| crystal | symmetry | system | functional | remark | result | lab value |
|---|---|---|---|---|---|---|
| Ag2ZnSiS4 | Pc | - | r2SCAN, of the electrons alone, at long wavelengths | - | birefringence δ 0.071; refr. index 2.419 | - |
| BaY2NiO5 | Immm | (110) surface | r²SCAN | may be polar | E_surf 1.10 J/m2 | - |
| Y4BSe3 | Cmmm, no. 65 | - | r2SCAN+rVV10 | - | ΔEf -1.72 eV/atom | - |
| Zn2Cu3Ca | Cmmm, no. 65 | - | r²SCAN | - | V/N 15.6 Å³/atom | - |
| Sn2Te3 | P-3m1 | - | the bands' velocities (r2SCAN, with PBEsol's spin-orbit correction) | - | Drude plasma energy at the r2SCAN level, with any correction for the spin-orbit interaction 3.54 eV | - |
| inverse spinel zinc orthostannate(211) surface | Imma, no. 74 | - | r2SCAN+rVV10 | - | E_surf 1.45 J/m2 | - |
| ZnBaOTe | P6_3mc, no. 186 | - | r²SCAN | - | V/N 25.9 Å³/atom | - |
| gamma-magnesium orthogermanate | - | - | r²SCAN | - | high-frequency dielectric constant ε∞ 3.17; lowest optical phonon frequency 212 cm^-1; frequency of the highest optical mode at the Γ point (LO–TO splitting included) 807 cm^-1; reciprocal effective permittivity for polarons (1/ε∞ − 1/ε0) 0.191 | - |
| MgScCrS4 | Imma | pair: Cr Sc | a learned potential | - | ML-potential energy change for the most favourable interchange of two atoms (ML-relaxed cells, not DFT-relaxed) -0.25 eV; machine-learned potential energy difference, lowest competing ordering minus the given structure, in cells relaxed by that potential and not by DFT (smallest cells, or any size if clearly below that structure) -15 meV per atom | - |
| SnAlAgTe4 | I-4, no. 82 | - | HSE | - | κL along a at 300 K (HSE06, BTE) 2.16 W/mK; lattice thermal conductivity along the b axis at 300 K from the Boltzmann transport equation with HSE06 2.16 W/mK; component of the lattice thermal conductivity tensor along c at 300 K (DFT-HSE06, BTE) 2.54 W/mK; thermal-conductivity-weighted median phonon mean free path at 300 K from HSE06 BTE calculations 75.9 nm; average lattice thermal conductivity without isotope scattering at 300 K from the Boltzmann transport equation using HSE06 2.31 W/mK; four-phonon scattering fraction for heat-carrying phonons at 300 K (BTE, HSE06) 17.4 % | - |
| In3Y9N2 | P-3m1, no. 164 | - | r²SCAN | - | B0 72 GPa | - |
| β-silicon nitride | - | - | HSE | - | κL along a at 300 K (HSE06, BTE) 137.84 W/mK; lattice thermal conductivity along the b axis at 300 K from the Boltzmann transport equation with HSE06 137.84 W/mK; component of the lattice thermal conductivity tensor along c at 300 K (DFT-HSE06, BTE) 325.13 W/mK; thermal-conductivity-weighted median phonon mean free path at 300 K from HSE06 BTE calculations 239.4 nm; average lattice thermal conductivity without isotope scattering at 300 K from the Boltzmann transport equation using HSE06 210.81 W/mK; four-phonon scattering fraction for heat-carrying phonons at 300 K (BTE, HSE06) 1.9 % | thermal conductivity = 69 W/(m K) (in the basal plane, 300 K), thermal conductivity = 180 W/(m K) (β, single crystal, along c, single grain within a sintered ceramic, thermoreflectance microscopy) |
| BaRuO4 | P21/c | - | r²SCAN | - | D_calc 4.85 g cm⁻³; formation energy with respect to competing phases 2 meV per atom; cohesive energy (E_coh) 5.09 eV/atom | - |
| Pd3MnGe2(012) surface | Pnma, no. 62 | - | r²SCAN | - | work function Φ 4.35 eV | - |
| Sc5SiSe4(110) surface | I4/m, no. 87 | - | r²SCAN | - | work function Φ 2.94 eV | - |
| Ti2TaGe2 | P4/mbm | - | the Boltzmann equation for a metal (on r2SCAN's electron-phonon coupling, with PBEsol's spin-orbit correction) | - | r2SCAN electron mean free path at 300 K, including any spin-orbit correction 8.1 nm; phonon-limited electrical resistivity at 300 K (r2SCAN, including any spin-orbit correction) 24.73 uOhm cm; ρ(300 K) for 8 nm × 8 nm wire (r2SCAN, SOC-corrected where applicable) 36.9 uOhm cm; Drude relaxation time at 300 K 17.9 fs; maximum-to-minimum directional resistivity ratio from r2SCAN with any spin-orbit coupling correction 1.48; electrical resistivity due to phonon scattering at 300 K in the direction of highest conductivity (r²SCAN plus any spin-orbit coupling correction) 19.39 uOhm cm | - |
| AlFe6Ge(100) surface | P4/mmm, no. 123 | - | r²SCAN | - | E_surf 2.22 J/m2 | - |
| ordered Bi2Te2.5S0.5 | Cm, no. 8 | - | r2SCAN+D4 | - | lowest zone-centre optical mode frequency 32 cm^-1; frequency of the highest optical mode at the Γ point (LO–TO splitting included) 219 cm^-1; out-of-plane ε0 19.14 | - |
| Hf2Se (dihafnium selenide) | P6_3/mmc, no. 194 | - | optB86b-vdW | - | V/N 20.6 Å³/atom | - |
| Mg2CdSeS2 | Cmc21 | - | r2SCAN+rVV10 | - | D_calc 3.46 g cm⁻³; formation energy with respect to competing phases 57 meV per atom; cohesive energy (E_coh) 3.61 eV/atom | - |
| PrCO | C2/m | - | HSE | 4f moments left out | magnetization M 0.00 μ_B/atom | - |
| TiCo7 | Fm-3m | - | r²SCAN | - | largest atomic magnetic moment 2.05 μ_B; spontaneous magnetization 1.36 T; abs(P(EF)) 71 %; energy change from FM to the most stable non-FM ordering 123 meV per magnetic atom | - |
| TiLaSbO6 | P312, no. 149 | temperature: 300 | Boltzmann equation in PET-MAD, on a structure that the potential relaxed and DFT didn't | - | relative coherence contribution to the lattice thermal conductivity at 300 K (BTE, machine-learned potential) 4.22 %; proportion of heat-carrying phonon scattering due to 4-phonon interactions at 300 K (Peierls-Boltzmann equation, machine-learning force field) 7.0 %; thermal-conductivity-weighted median phonon mean free path at 300 K from the BTE with a machine-learning interatomic potential 27.9 nm; κ_lat (a axis, 300 K, MLIP-BTE) 6.36 W/mK; κ_lat along the b axis at 300 K from the phonon Boltzmann equation with a machine-learned potential 6.36 W/mK; κL,c(300 K) from MLIP + phonon BTE 5.05 W/mK | - |
| ordered CdTe0.125Se0.875 | F-43m, no. 216 | - | HSE | - | calculated Eg (with SOC) 1.17 eV; D_calc 5.52 g cm⁻³; formation energy with respect to competing phases 9 meV per atom | - |
| Cu13Mn3 | Im-3m, no. 229 | - | r²SCAN | - | largest atomic magnetic moment 3.94 μ_B; spontaneous magnetization 0.00 T; abs(P(EF)) 0.00 %; energy change from FM to the most stable non-FM ordering -42 meV per magnetic atom | - |
| LaSrLiF6 | P3, no. 143 | - | a photodiode's simulation (drift-diffusion, with HSE06's gap and AMSET on r2SCAN's bands) | for evenly absorbed light, since the calculation absorbs none | photodiode 3 dB bandwidth 0.0339 GHz; J_sat 28.4 A/cm² | - |
| ScRbP4O12 | C2/c, no. 15 | - | r2SCAN+rVV10 | - | D_calc 3.37 g cm⁻³; formation energy with respect to competing phases 21 meV per atom; cohesive energy (E_coh) 5.60 eV/atom | - |
| Hg2W3O8 | P63mc | - | r2SCAN+U | - | lattice thermal conductivity along the a axis at 300 K from the Boltzmann transport equation with r2SCAN+U 2.28 W/mK; lattice contribution to the thermal conductivity along b at 300 K (Peierls–Boltzmann equation, r2SCAN with a Hubbard U correction) 2.28 W/mK; lattice thermal conductivity along the c axis at 300 K (BTE, r2SCAN+U) 1.77 W/mK; phonon thermal conductivity κph in the direction where it is highest, from the Boltzmann equation with r2SCAN+U at 300 K 2.28 W/mK; thermal-conductivity-weighted median phonon mean free path Λ50 at 300 K (Boltzmann transport, r2SCAN with Hubbard U) 18.2 nm; average lattice thermal conductivity of the isotopically pure crystal at 300 K (BTE, r2SCAN+U) 2.12 W/mK | - |
| InRh2Si | Pmmn, no. 59 | - | r²SCAN | - | B0 156 GPa | - |
| La2Al2Si3 | C2/m | temperature: 1200 | PET-MAD | - | thermal expansion anisotropy (α_max − α_min along the cell axes) from 300 K to 1200 K in MD with a universal potential 3.3 10⁻⁶/K | - |
| SnHgAg2TeSe3 | P1, no. 1 | - | r²SCAN | - | B0 43 GPa | - |
| wolframite-type GaTaO4 | P2/c | temperature: 300 | r²SCAN | - | c-axis lattice thermal conductivity at 300 K from the Boltzmann transport equation with r2SCAN 11.80 W/mK | - |